Simulation summary

We ran DFT (PBEsol) on monoclinic zirconia in P21/c (remark: without LO-TO splitting) and found that its highest phonon wavenumber at q = 0 (without LO–TO splitting) is 738 cm⁻¹. When it is measured, the highest zone-centre phonon is 753 cm⁻¹ (monoclinic, powder, Raman spectroscopy).

When magnesium metagermanate ilmenite (-3% uniaxial strain along [0001]) is calculated with DFT (PBEsol) (remark: without LO-TO splitting), the highest phonon wavenumber at q = 0 (without LO–TO splitting) is 705 cm⁻¹. Experiment gives unstrained MgGeO3 (R-3) a highest zone-centre phonon of 719 cm⁻¹ (powder, 293 K, Raman spectroscopy).

When tetragonal LaCoIn5 in P4/mmm is calculated with DFT-LDA (remark: without LO-TO splitting), the highest phonon wavenumber at q = 0 (without LO–TO splitting) is 197 cm⁻¹.

We ran HSE06 hybrid DFT on half-Heusler ZrCoAs (-2.4% biaxial strain in the (001) plane) (remark: without LO-TO splitting) and found that its highest phonon wavenumber at q = 0 (without LO–TO splitting) is 278 cm⁻¹.

We ran MACE-MPA-0 (machine-learned potential) on rhombohedral Cr3N2 in R-3m (remark: without LO-TO splitting) and found that its highest phonon wavenumber at q = 0 (without LO–TO splitting) is 459 cm⁻¹.

We ran PET-OMAD-S (machine-learned potential) on rock-salt lead selenide in Fm-3m (remark: without LO-TO splitting) and found that its highest phonon wavenumber at q = 0 (without LO–TO splitting) is 50 cm⁻¹. Experiment gives it a zone-centre TO phonon of 44 cm⁻¹ (NaCl type, 77 K).

When CaTiN2 in I-42d (on the lattice of CaSnN2) is calculated with DFT (PBEsol) (remark: without LO-TO splitting), the highest phonon wavenumber at q = 0 (without LO–TO splitting) is 737 cm⁻¹.

We ran HSE12s on hexagonal MoN (molybdenum mononitride) in P63/mmc (+1% uniaxial strain along [0001]) (remark: without LO-TO splitting) and found that its highest phonon wavenumber at q = 0 (without LO–TO splitting) is 650 cm⁻¹.

We ran PET-OMAD-S (machine-learned potential) on half-Heusler CuMgBi (at 3 GPa) (remark: without LO-TO splitting) and found that its highest phonon wavenumber at q = 0 (without LO–TO splitting) is 213 cm⁻¹.

We ran r2SCAN meta-GGA on rhombohedral Sn5SSe2Te2 in R3m (remark: without LO-TO splitting) and found that its highest phonon wavenumber at q = 0 (without LO–TO splitting) is 197 cm⁻¹.

When cubic TaMo7 in Im-3m is calculated with EAM (force field) (remark: without LO-TO splitting), the highest phonon wavenumber at q = 0 (without LO–TO splitting) is 282 cm⁻¹.

When cubic MgCu4Al in F-43m is calculated with r2SCAN meta-GGA (remark: without LO-TO splitting), the highest phonon wavenumber at q = 0 (without LO–TO splitting) is 349 cm⁻¹.